crystal, symmetry, system, theory, remark, result, lab value
ordered Ga0.5Al0.5As, No. 8, "neutral As on the Ga site (As_Ga) (site 3 of 3), 36-atom cell", r2SCAN, -, calculated largest spacing between adjacent energy levels near the Fermi level 0.396 eV; calculated ε(lowest unoccupied) − ε(highest occupied) 0.396 eV, -
BaAg2TiS4, No. 23, "neutral Ti on the Ag site (Ti_Ag), 32-atom cell", r2SCAN, -, net spin magnetic moment per cell 3 μB; highest spin magnetic moment among all atomic sites 1.170 μB, -
W2MoSi6, No. 69, -, MACE-MPA-0 (machine-learned potential), without LO-TO splitting, highest phonon wavenumber at q = 0 (without LO–TO splitting) 397 cm^-1, -
Cd3ZnS2Se2, Pmm2, -, r2SCAN, -, cell volume per atom 25 Å3/atom, -
ordered In0.4Al0.6As (11-20) surface, No. 160, 6.2 Å film, PBEsol, -, ionisation energy 5.2 eV, -
Pb6S3Se2Te, C2/m, "(100) surface, 12.8 Å film", PBE, -, CBM depth below vacuum 3.5 eV, -
Zr6FeS2, No. 189, -, r2SCAN, -, cell volume per atom 18 Å3/atom, -
SnPtSe4, No. 12, "freestanding sheet, 1 layer", r2SCAN+D3(BJ)-ATM, -, cleavage energy Ecl 0.3 J m⁻², -
fcc gold, -, "neutral interstitial H (H_i), 27-atom cell", r2SCAN+D3(BJ), doubtful, electronic DOS in a window of about ±0.4 eV centered on the Fermi energy 0.288 states/eV per atom, -
LuNiP, No. 216, -, PBEsol, -, calculated largest spacing between adjacent energy levels near the Fermi level 0.520 eV; calculated ε(lowest unoccupied) − ε(highest occupied) 0.520 eV, -
Co2CdSi, No. 123, -, SevenNet-0 (machine-learned potential), -, GH 56.90 GPa; modulus of elasticity (Hill average) 154.9 GPa; C11 312.6 GPa; C12 169.7 GPa; C13 123.8 GPa; C33 245.3 GPa, -
ordered Ge0.75Si0.25, No. 156, "neutral interstitial O (O_i), 32-atom cell, Si-rich", PBE, doubtful: it includes the strain energy of another functional's geometry, E_form -1.9 eV, -
vanadium diselenide, No. 164, "freestanding sheet, 2 layers", vdW-DF-cx, not the ground state, net spin moment 0.0 μ_B/atom, -
PtCuAl2, P4mm, -, PBEsol, -, electronic DOS in a window of about ±0.4 eV centered on the Fermi energy 0.322 states/eV per atom, -
PtPdSi2, No. 26, "As on the Si site (As_Si) (next to 4 Pd, 2 Pt and 2 Si), under +2.4% of biaxial strain in the (010) plane (on the ordered crystal's own axes), 6.25% As", PBEsol, -, electronic DOS in a window of about ±0.4 eV centered on the Fermi energy 0.280 states/eV per atom, -
anti-K2NiF4-type Ca4Bi2O (100) surface, -, 4.7 Å film, r2SCAN, -, γ_surf 0.7 J m⁻², -
RuNiGe2 (100) surface, No. 4, 4.8 Å film, PBE, -, electron work function 4.5 eV, -
ordered InSb0.5As0.5 (010) surface, No. 8, 13.4 Å film, LDA, -, ionisation energy 4.7 eV, -
LuVS4, No. 141, -, PBEsol, -, calculated band gap 0.5 eV, -
Ti3Si3N8, No. 174, "B on the Si site (B_Si), 1 in 9", PBE, "doubtful: the moment doesn't fit the electron count, so bands are partly filled on this k-mesh", net spin magnetic moment per cell 0.851 μB; highest spin magnetic moment among all atomic sites 0.143 μB, -
akimotoite (MgSiO3), R-3, -, RPBE, doubtful: it includes the strain energy of another functional's geometry, enthalpy of formation -2.4 eV atom⁻¹, "formation enthalpy = -1490 kJ/mol, or -3.0875 eV/atom (ilmenite, 298 K)"
MnP-type iridium monosilicide (001) surface, No. 62, 6.3 Å film, PBEsol, -, electron work function 5.0 eV, IrSi (Pnma): work function = 5.08 eV (photoemission in UHV)
FePdSi2 (001) surface, No. 4, 14.0 Å film, PBE, doubtful, γ_surf 1.6 J m⁻², -
vacancy-ordered double perovskite cesium tin(IV) chloride, -, "In on the Sn site (In_Sn), 1 in 4", LDA, -, substitution energy E_sub 1.6 eV, -